C6H5BrN2 (P21/c): theory against experiment

### Volume
| source | value | notes |
|---|---|---|
| r²SCAN+rVV10 | 11.77 Å³/atom | calculated |
| measured | 12.28 Å³/atom | 173 K, diffraction |